First-principles data

ordered Hf0.5Zr0.5O2, 2D slab, +2% in-plane uniaxial strain perpendicular to the shortest lattice vector; HSE06@PBE; calculated energy band gap: 6.43 eV
nickel phosphorus trisulfide in C2/m, monoclinic; LDA; calculated energy band gap: 0.15 eV; vs experiment: band gap = 1.6 eV (monoclinic, approximate)
BiSb3S2Te4 in Cm, -0.8% uniaxial strain along [100]; revPBE+D3(BJ) (remark: doubtful: the gap is so narrow that the bands may be crossed or inverted); calculated energy band gap: 0.13 eV
yttria in P6/mmm, hexagonal, initial structure: P321; HSE06@PBE; calculated energy band gap: 3.60 eV; vs experiment: Y2O3 (Ia-3): band gap = 5.6 eV (approximate)
In3Al3N5P in P3m1, trigonal, -0.75% (0001) biaxial strain; r2SCAN0; calculated energy band gap: 0.45 eV
YSc4N5 in C2/m, monoclinic, +1% (001) biaxial strain; PBE0; calculated energy band gap: 1.61 eV
AgH4SbO4 in P2/m; HSE06@PBE; calculated energy band gap: 1.98 eV
YScAlN3 in Pmmm, orthorhombic; PBE; calculated energy band gap: 0.55 eV
A-lanthana, +3% (0001) biaxial strain; GW (G0W0@PBE); calculated energy band gap: 5.22 eV; vs experiment: unstrained La2O3 (P-3m1): band gap = 6.0 eV
Mg3Zn5S4Se4 in Pm, monoclinic, ε = +1.5% along [010], all other strain components zero; HSE06@PBE; calculated energy band gap: 2.91 eV
Sr2InTaO6 in I4/m, tetragonal; PBEsol; calculated energy band gap: 4.17 eV; vs experiment: Sr2InTaO6 (P21/c): band gap = 3.84 eV (powder, diffuse reflectance)
Ti4Pt3NiGe4 in R3m; r²SCAN; calculated energy band gap: 0.92 eV